Computed values

At the HSE06+D3(BJ) level, aluminum thiophosphate [P222, #16] shows a theoretical electronic band gap of 3.75 eV.

In the lab, WB (Cmcm) shows a = 3.135, b = 8.454, c = 3.066 Å (on the paper's own axes) and a density of 16 g/cm³ (β). At the PBEsol level, beta-tungsten monoboride [Cmcm, #63] shows a unit-cell edge length a of 3.152 angstrom, a cell length b of 8.440 angstrom, a unit-cell parameter c of 3.087 angstrom, a mass density of 15.75 g/cm^3 and a mean distance to the closest neighbouring atom of 2.087 angstrom.

At the BEEF-vdW level, AgAlCaLa [P4mm, #99] shows an average volume per atom of 27.2 Å³ per atom.

Experiment gives InBF4 (Pnma) a volume of 16.09 Å³/atom (diffraction). At the PET-MAD-S 1.6 (machine-learned potential) level, InBF4 [I-42m] shows an average volume per atom of 17.3 Å³ per atom.

According to HISS, AsP7Ta4 [P1, #1] has a ΔE_mix vs. C2/m TaP2 and C2/m TaAs2 of 7.052 meV atom⁻¹.

At the r²SCAN level, CdO6Zn5 [C222, #21] (on the lattice of MgZn5O6) shows a mean distance to the closest neighbouring atom of 1.956 angstrom and an average distance from the Cd site to its 4 nearest neighbors of 2.139 angstrom.

According to r²SCAN+D3(BJ), YBiO2I2 [P4mm] (+1% biaxial strain in the (001) plane) has a unit-cell edge length a of 3.994 angstrom, a unit-cell parameter c of 9.173 angstrom, a mass density of 6.625 g/cm^3, a mean distance to the closest neighbouring atom of 2.647 angstrom, a min. O–1NN distance of 2.262 angstrom and a longest O bond length in the first coordination shell of 2.335 angstrom.

At the HSE06 level, SbNbO4 [Cmc21] (+0.8% biaxial strain in the (001) plane) (remark: without LO-TO splitting) shows a highest-frequency Γ mode without LO–TO splitting of 905 1/cm.

At the PET-MAD-S 1.6 (machine-learned potential) level, AlGa3Sb4 [Amm2, #38] shows a directionally averaged lattice thermal conductivity κL at 300 K of 37.66 W/(m K) and a mean phonon thermal conductivity κph at 300 K, excluding phonon-isotope scattering of 38.37 W/(m K).

At the r²SCAN level, Cu2Nb3 [I4/mmm, #139] shows an average volume per atom of 15.6 Å³ per atom.

At the r²SCAN level, Ca5Se6Sr [C2/m, #12] shows a unit-cell edge length a of 7.342 angstrom, a cell length b of 12.72 angstrom, a unit-cell parameter c of 7.341 angstrom, a mass density of 3.916 g/cm^3, a mean distance to the closest neighbouring atom of 2.957 angstrom and a conventional unit-cell parameter β of 109.5 °.

According to r²SCAN, Se8Sn2WZr [C2/m, #12] has a theoretical electronic band gap of 0.00 eV.

At the AM05 level, As2BaCuSr [Cmc2_1, #36] (+4.5% shear strain between [001] and [010]) shows a theoretical electronic band gap of 0.00 eV.

According to HSE06, CdCaTe2 [P4/mmm] has a theoretical electronic band gap of 0.00 eV.

According to HSE06, indium monotelluride [Fm-3m, #225] (+1.2% biaxial strain in the (111) plane) (remark: doubtful: the k-mesh, or the interpolation on it, may be too coarse; without LO-TO splitting) has a highest-frequency Γ mode without LO–TO splitting of 79 1/cm.

According to r²SCAN, W2P3 [P-6m2] (remark: doubtful) has a ρ × λ parallel to the c axis of 61.99 10⁻¹⁶ Ω m².